Calculated properties

PET-OMat-S+D3(BJ) (machine-learned potential) run on Zn2CdMgSe4 (space group P3m1) finished: elastic constant C44 = 16.38 GPa, Poisson's ratio (Hill average) = 0.342, longitudinal speed of sound in a polycrystal = 4.062 km/s, transverse speed of sound in a polycrystal = 1.990 km/s, elastic Debye temperature = 227.7 K
DFT (LDA) run on Ga6P3SbAs2 (space group Cm) (remark: doubtful: the gap is so narrow that the bands may be inverted) finished: hole mass (harmonic mean over directions) = 0.126 m_e
PET-OMAD-S (machine-learned potential) run on RhCaGe3 (space group I4mm) finished: bulk modulus = 89 GPa
DFT-PBEsol run on Cd4Hg2Se2TeS3 (space group C2) (remark: doubtful: it relaxed to a cell whose proportions differ from the given one's by over 8%) finished: energy of formation = -0.4 eV per atom
mBEEF run on Sc2SSe2 (space group Immm) finished: calculated smallest direct gap = 1.446 eV
DFT-PBEsol run on SnMg2SiN4 (space group I-42m), -4.5% strain along the [100] axis, no transverse cell relaxation (remark: without LO-TO splitting) finished: top optical phonon = 825 cm⁻¹
optB88-vdW run on tricobalt nitride (Co3N) (space group P6322) finished: net moment = 0.6 μB per atom
RPA@r2SCAN run on LiPbF3 (space group R3m) finished: energy of formation = -2.7 eV per atom
WC run on β-mercuric sulfide (space group F-43m), +3% biaxial strain parallel to (001) finished: volume = 25 Å³ per atom [observed: unstrained HgS (F-43m): volume = 25.05 Å³/atom (diffraction)]
DFT-PBEsol run on Ca2GaSbO6 (space group C2/m) finished: calculated band gap = 2.3 eV
r2SCAN+D3(BJ) run on Lu2S2BrI (space group Pmm2) finished: mean electron mass = 0.59 electron masses
evGW@r2SCAN run on calcium selenate (CaSeO4) (space group I41/amd) finished: calculated smallest direct gap = 8.119 eV
vdW-DF3-opt1 run on MgPtRhHf (space group I-4m2) finished: energy of formation = -0.9 eV per atom
DFT-HSE06 run on AlTa5 (space group Cmmm) finished: density of states within about 0.2 eV of the Fermi level = 0.774 states/eV per atom
DFT-HSE06 run on aluminum monotelluride (AlTe) (space group Fm-3m), lattice parameters set to GaTe values finished: density of states within about 0.2 eV of the Fermi level = 0.434 states/eV per atom, mean Fermi velocity = 9.852 10⁵ m/s
PBEsol+D3(BJ) run on SnSrSO6 (space group P312) finished: energy of formation = -1.9 eV per atom
r2SCAN+D4 run on gallium(II) sulfide (GaS) (space group Pnnm) finished: static permittivity = 10 [observed: GaS (P63/mmc): static permittivity = 8.63 (average over crystal directions)]
DFT-HSE06 run on VO3 (space group P6322) finished: calculated band gap = 0.0 eV
DFT-PBEsol run on ScLaCa2 (space group P4mm) finished: energy of formation = 0.1 eV per atom
PBEsol+SOC run on Bi3CdN (space group Pm-3m) finished: density of states within about 0.2 eV of the Fermi level = 0.596 states/eV per atom
DFT-HSE06 run on stannite-type HgCu2SiTe4, +2% biaxial strain parallel to (110) finished: calculated band gap = 0.6 eV
rigid-ion Morse (force field) run on strontium stannate (SrSnO3) (space group Cmcm), -0.8% [100] uniaxial strain finished: volume = 13 Å³ per atom [observed: unstrained SrSnO3 (Pnma): volume = 13.07 Å³/atom (diffraction)]
DFT-PBEsol run on Mo5Ti3 (space group Im-3m) (remark: without LO-TO splitting) finished: top optical phonon = 275 cm⁻¹
vdW-DF-C09 run on Cd2Ti (space group P4/nmm) (remark: doubtful) finished: density of states within about 0.2 eV of the Fermi level = 0.595 states/eV per atom